hafnium titanium oxide Hf3TiO8 [C222, No. 21] by HSE06 → calculated band gap 4.59 eV
zinc tin bromide ZnSnBr6, nanosheet by PBEsol → average nearest-neighbor distance ⟨d_NN⟩ 2.604 Å, vertical distance between the top and bottom atoms 3.023 Å, a-axis length 6.576 Å, mean distance d_avg of the 6 nearest atoms from the Sn site 2.625 Å
tetragonal perovskite barium titanium oxide, (001) biaxial strain, ε = +2% by PET-OMat-S (machine-learned potential) (remark: without LO-TO splitting) → highest phonon wavenumber at q = 0 (without LO–TO splitting) 539 cm⁻¹; vs measured: unstrained BaTiO3 (P4mm): highest zone-centre phonon 515 cm⁻¹ (single crystal, Raman)
zirconium monosilicide (ZrSi) [Cmmm, No. 65] by PBE+D2 (remark: doubtful: it relaxed to a cell whose proportions differ from the given one's by over 8%) → volume per atom 18.5 Å³/atom; vs measured: ZrSi (Cmcm): volume 17.49 Å³/atom (diffraction)